Computed values

* tetragonal AgMgZnAlTe4 (I-4, no. 82): HSE06 calculated band gap 2.44 eV
* monoclinic InAlS3 (Cc, no. 9): HSE06 calculated band gap 2.82 eV
* monoclinic Sr2CaIrO6 (P21/c, no. 14): HSE06 calculated band gap 1.81 eV
* orthorhombic Rb4LiSc2CuP4 (I222, no. 23): HSE06 calculated band gap 1.58 eV
* monoclinic MgAl3SnN5 (P21, no. 4): r2SCAN calculated band gap 3.01 eV
* CuHgZnAlTe4 (Pc): r²SCAN+rVV10 calculated band gap 1.02 eV
* monoclinic RbKCuVSe4 (P2/c, no. 13): HSE06 calculated band gap 1.57 eV
* orthorhombic ThHf2O6 (Pbcn, no. 60): HSE06 calculated band gap 6.56 eV
* orthorhombic CaLaSiO3N (Pnma, no. 62): HSE06 calculated band gap 3.72 eV
* Li7TlCo8C32O32 (R3m): r2SCAN calculated band gap 3.65 eV
* Ba5As3 (P63/mcm): r²SCAN+rVV10 calculated band gap 0.21 eV
* rhombohedral Zr6As5N2H2 (R-3m, no. 166): r²SCAN+D4 calculated band gap 0.00 eV
* rhombohedral TlYTeSe (R-3m, no. 166): r²SCAN+rVV10 calculated band gap 1.08 eV
* CaMnTeO6 (P312): r²SCAN+U calculated band gap 2.98 eV
* orthorhombic ordered In0.25Ga0.75N (Pmn21, no. 31): HSE06 calculated band gap 2.34 eV; vs experimental value: In0.25Ga0.75N (alloy, wurtzite, P63mc): band gap 2.71 eV (film, spectroscopic ellipsometry)
* hexagonal In2Ga4O9 (P63/mcm, no. 193): HSE06 calculated band gap 3.37 eV
* orthorhombic CaGaAlO4 (Imma, no. 74): HSE06 calculated band gap 4.96 eV
* tetragonal Rb2MgHfO2F4 (P4/mmm, no. 123): DD-RSH-CAM with spin-orbit coupling calculated band gap 7.53 eV
* Ba2PdO3 (Immm): HSE06 calculated band gap 1.71 eV
* rhombohedral ThMo6Se3S5 (R3, no. 146): DD-RSH-CAM with spin-orbit coupling calculated band gap 1.17 eV
* hexagonal MgMoN2 (P-6m2, no. 187): HSE06 calculated band gap 0.88 eV
* Tl2TeO6 (P321): HSE06 calculated band gap 0.98 eV
* monoclinic ordered SiSe1.5S0.5 (C2, no. 5): HSE06 calculated band gap 3.36 eV
* triclinic Mg6Cd23SnSe30 (P1, no. 1): HSEsol calculated band gap 0.94 eV